1. CuCdAlTe3 (Cm): r2SCAN+rVV10 average volume per atom 29.4 A^3/atom
2. ZrTi2NiPd3As4 (Pm): DFT (r2SCAN) average volume per atom 16.8 A^3/atom
3. V2ZnO4 (P1): r2SCAN+U average volume per atom 10.7 A^3/atom [experiment: V2ZnO4 (Fd-3m): volume = 10.62 Å³/atom (diffraction)]
4. AuCuSi (Fmmm): DFT (r2SCAN) average volume per atom 15.8 A^3/atom